Calculated properties

TlAlO4H2 (Pc) | HSE06 hybrid DFT | computed minimum vertical gap between the valence and conduction bands: 2.99 eV
MnCa2O3 (P-3m1) | r2SCAN meta-GGA | bulk elastic modulus: 129 GPa
HfGe2N4 (P4122), (110) face | r2SCAN meta-GGA | ionization potential: 4.8 eV
Rh3Nb (P63/mmc), (20-21) face | r2SCAN meta-GGA | surface energy per unit area: 2.7 J m⁻²
Gd3YO6 (R-3) | r2SCAN meta-GGA | bulk elastic modulus: 142 GPa
ReTa7Cs8Si8S40 (P1) | HSEsol | computed energy band gap: 1.2 eV
SnGaCuSeS3 (C2/m) | HSE06 hybrid DFT | formation energy from the elements: -0.5 eV per atom
NbCuO3 (R-3) | r2SCAN meta-GGA | density: 5.97 g/cm³ | decomposition energy ΔEd (compound minus competing phases): 106 meV per atom | cohesive energy per atom: 5.84 eV per atom
Sc18Al7N12 (P-62m) | r2SCAN meta-GGA | net spin moment: 0.0 μ_B/atom
AlFe13 (P4/mmm) | r2SCAN meta-GGA | volume: 12 Å3/atom
WZn3N4 (P63mc), start: r²SCAN | G0W0@r²SCAN | min. Eg^dir (G0W0, r2SCAN start): 4.00 eV | ΔEg (direct minus fundamental, G0W0 from r²SCAN): 0.12 eV
Li2PuGe2 (I4/mmm) | r2SCAN meta-GGA | maximum local moment m_max: 5.05 μB | μ_0M_s: 0.00 T | modulus of the electron spin polarization P(EF): 0.00 % | energy change from FM to the most stable non-FM ordering: -50 meV per magnetic atom
PtTe8 (C2/m) | r²SCAN+rVV10 | net spin moment: 0.0 μ_B/atom
CoNbGe (Pnma) | r2SCAN meta-GGA | density: 8.88 g/cm³ | cohesive energy per atom: 5.41 eV per atom | density of states at the Fermi energy: 0.322 per eV per atom
ScZnTlSe3 (R3m), elements: metals | HSE06 hybrid DFT | minimum site-exchange energy of two unlike atoms: 1.45 eV
SrBaSiO4 (Pnma) | r²SCAN+U ΔSCF, scaled to measurement | estimated E_abs (Ce³⁺, lowest 4f→5d): 3.53 eV
CaMg(CO3)2 (P-4n2) | an estimate of Ce³⁺'s light (PBEsol ΔSCF and a learned potential's force constants, scaled to measurement) | estimated Ce³⁺ 5d→4f emission energy: 3.10 eV
AsPSe3 (P21/c) | r²SCAN+D4 | bulk elastic modulus: 16 GPa
Bi3SnTi3Cs (R-3m) | r²SCAN+rVV10 | average surface energy of the equilibrium crystal shape: 0.35 J m⁻² | fraction of the Wulff shape covered by the predominant {hkl} family: 71 % | flatness of the crystal's equilibrium form: 4.56 | elongation of the equilibrium crystal shape: 1 | sphericity (Wulff construction): 0.62 | formation energy of a 5 nm nanoparticle: -0.292 eV per atom
ZrSc4N4 (C2/m) | revTPSS | volume: 13 Å3/atom
Be2GaGe2N5 (C2221) | r2SCAN meta-GGA | shear modulus: 143 GPa | elastic modulus: 349 GPa
InPt (P6/mmm), (0001) face | the study of adsorption in HSE06+D4 (starting from r²SCAN's structures) | adsorption energy ΔE_H calculated with HSE06+D4: -0.70 eV
dimorphite (As4S3) | r2SCAN meta-GGA | shear modulus: 4 GPa | elastic modulus: 9 GPa
Na2Si7As6 (P21/m) | r²SCAN+rVV10 | formation energy from the elements: -0.2 eV per atom
Pd5Fe2Tc (I4/mmm) | r2SCAN meta-GGA | computed energy band gap: 0.0 eV
Ga4BeMg4 (C2/m), (110) face | r2SCAN meta-GGA | surface energy per unit area: 0.8 J m⁻²
NiYSi2 (Cmcm) | r2SCAN meta-GGA | density: 5.24 g/cm³ | decomposition energy ΔEd (compound minus competing phases): -30 meV per atom | cohesive energy per atom: 5.40 eV per atom | density of states at the Fermi energy: 0.34 per eV per atom
Ba2Si3O8 (P21) | an estimate of Ce³⁺'s light (r²SCAN+U ΔSCF and a learned potential's force constants) | predicted Stokes shift ΔS of the Ce³⁺ activator: 0.21 eV | est. emission FWHM per band (Ce³⁺ doublet, 300 K): 183 meV
Zr2BaN3 (P-3m1) | r2SCAN meta-GGA | density: 6.88 g/cm³ | decomposition energy ΔEd (compound minus competing phases): 58 meV per atom | cohesive energy per atom: 6.25 eV per atom | density of states at the Fermi energy: 0.22 per eV per atom
Sn8BeLa16Ca7O48 (R3) | HSE06 hybrid DFT | net spin moment: 0.0 μ_B/atom
Zr2HfP (P42/n), (210) face | r2SCAN meta-GGA | electron work function: 3.5 eV
YNaCs2Br6 (P21/c), (011) face | r2SCAN meta-GGA | surface energy per unit area: 0.2 J m⁻²